Calculated properties

crystal, space group, system, method, remark, result, measured
Ba3NiO4, "Immm, orthorhombic", -, r2SCAN+U+rVV10, -, enthalpy of formation -2.41 eV/atom, -
K3TlF4, "Pm-3m, cubic", -, DD-r2SCANH with spin-orbit coupling, -, "DD-r²SCANH direct–fundamental gap difference Eg,dir − Eg 0.00 eV", -
Ca2MgTe2I2, "R-3m, rhombohedral", -, HSE06+D3, -, magnetic moment per atom 0.00 μB/atom, -
TlNbOBr4, "C2, monoclinic", -, DFT-HSE06, -, calculated Eg 1.78 eV, -
ordered CaHf0.5Zr0.5N2, "R-3m, rhombohedral", -, "HSE06, on the structure from r2SCAN", -, electronic contribution to the relative permittivity at the HSE06 level 7.30, -
SbS2, "C2/m, monoclinic", -, "r2SCAN, of the electrons alone, at long wavelengths", -, birefringence 0.840; n 3.459, -
D1a WNi4, -, -, DFT-r2SCAN, -, "transport spin polarisation Pt (negative for minority spin) 0.0 %; minimum plasma energy ħω_p over all directions 2.86 eV; maximum directional plasma frequency ωp,max 3.93 eV; electron mean free path–resistivity product λρ_0 12.3 10⁻¹⁶ Ω m²; resistivity–mean free path product along the most favorable axis 8.8 10⁻¹⁶ Ω m²; resistivity times electron mean free path along the axis where the product is largest 15.3 10⁻¹⁶ Ω m²", -
Cd5Te4Cl2, "P42/nmc, tetragonal", -, r2SCAN+rVV10, -, electron effective mass m* 0.14 m0, -
SrSiH6, R-3m, "temperature: 600, doping: 21", scattering in proportion to the density of states in r2SCAN with spin-orbit coupling, -, "p-type Seebeck coefficient S (p = 10²¹ cm⁻³, T = 600 K, τ⁻¹ ∝ DOS) 204 μV/K", -
CaPb2Br6, "P312, trigonal", -, rev-vdW-DF2, -, enthalpy of formation -1.29 eV/atom, -
alpha-NaFeO2-type KBiS2, -, -, r2SCAN+rVV10, -, "DOS effective mass of electrons mde 0.44 m0; effective electron mass mn* in the direction of lowest mass 0.20 m0; heaviest principal electron mass 2.81 m0; splitting between the lowest and next conduction bands at the conduction band minimum 1.40 eV; m*_DOS,h 13.50 m0; effective hole mass mh* along the direction of smallest mass 1.17 m0", -
Mg2Hg, "P4/nmm, tetragonal", -, DFT-r2SCAN, -, atomic volume 21.9 Å³ per atom, Mg2Hg (Pnma): volume = 21.05 Å³/atom (diffraction)
TlVO2(SeO3), "Pna21, orthorhombic", -, DFT-r2SCAN, -, enthalpy of formation -1.61 eV/atom, -
CdClF, "P4/nmm, tetragonal", -, DFT-HSE06, -, magnetic moment per atom 0.00 μB/atom, -
Pd2InAl, P4/mmm, -, DFT-r2SCAN, -, calculated Eg 0.00 eV, -
Ta2AlC MAX phase, -, -, "phonons alone in r2SCAN, at 300 K", -, electronic mean free path ℓ at T = 300 K calculated with r²SCAN 10.9 nm, -
Sr2Ni5Si3, "Ibam, orthorhombic", -, r2SCAN+rVV10, -, atomic volume 15.9 Å³ per atom, -
defect chalcopyrite CdIn2Te4, I-4, -, r2SCAN+rVV10, -, bulk modulus 28 GPa; shear elastic modulus 15 GPa; Young's modulus 38 GPa, -
Tl2PbHfSe4, C2/c, -, r2SCAN+rVV10, -, electron effective mass m* 0.31 m0, -
HfSnB, "P-6m2, hexagonal", -, DFT-r2SCAN, -, calculated Eg 0.00 eV, -
CaPrCo2O6, "R32, rhombohedral", -, DFT-r2SCAN, -, atomic volume 10.7 Å³ per atom, -
Cs2RbAlCl6, "Fm-3m, cubic", -, DFT-r2SCAN, -, calculated density 3.08 g/cm^3; energy relative to competing phases 22 meV/atom; cohesive energy 3.48 eV/atom, -
KSbI4, "C2/m, monoclinic", -, HSE06+D3, -, calculated Eg 2.02 eV, -
BiPO4, "C2, monoclinic", start: r²SCAN, GW (G0W0@r2SCAN), -, calculated Eg 5.91 eV, "BiPO4 (phase not stated): optical gap = 4.2 eV (Tauc-type extrapolation, hydrothermal powder, UV-Vis diffuse reflectance)"
Mo2CoB4, "Immm, orthorhombic", -, DFT-r2SCAN, -, enthalpy of formation -0.22 eV/atom, -
Na2GeSe3, P21/c, -, r2SCAN+rVV10, -, enthalpy of formation -0.89 eV/atom, -
NaSnBr3, "R3c, rhombohedral", -, r2SCAN+rVV10, -, calculated density 3.91 g/cm^3; energy relative to competing phases 32 meV/atom; cohesive energy 3.00 eV/atom, -
Cs9Mo6Re5O40, P2, no spin, DFT-r2SCAN, -, calculated density 4.06 g/cm^3; cohesive energy 5.30 eV/atom, -
Sc2RuPd, "Fm-3m, cubic", -, DFT-PBEsol, -, calculated density 7.49 g/cm^3; electronic density of states at the Fermi level N(EF) 0.36 per eV per atom, -
Ca2CdP2, "Cmc21, orthorhombic", -, r2SCAN+rVV10, without LO-TO splitting, ω_max(Γ) 300 cm⁻¹, -
NbFeAs, "F-43m, cubic", temperature: 300, "Boltzmann equation in PET-OMat, on a structure that the potential relaxed and DFT didn't", -, "mean LTC at 300 K (phonon Boltzmann equation, machine-learned force field) 35.48 W m-1 K-1; BTE-calculated κ_latt in the direction of easiest heat flow at 300 K (ML interatomic potential) 35.48 W m-1 K-1; lowest directional lattice thermal conductivity at 300 K from the Boltzmann transport equation with a machine-learning interatomic potential 35.48 W m-1 K-1; lattice thermal conductivity anisotropy ratio κ_max/κ_min at 300 K (BTE, machine-learned potential) 1.00; direction-averaged LTC in the isotopically pure limit at 300 K (MLP-based phonon BTE) 35.61 W m-1 K-1; MLIP-BTE average phonon linewidth normalized by frequency at 300 K 0.4 %", -
RbSrSb, Pnma, -, "a calculation of effective masses (r2SCAN on HSE06+D3's structure, without spin-orbit coupling)", -, effective hole mass mh* along the direction of smallest mass 2.91 m0; highest hole effective mass in any crystal direction 5.50 m0; energy separation between the highest and second-highest valence bands at the VBM k-point 0.02 eV; smallest vertical gap to the next band up among states near the conduction band edge 0.05 eV; minimum splitting between the top two valence bands near the VBM 0.00 eV, -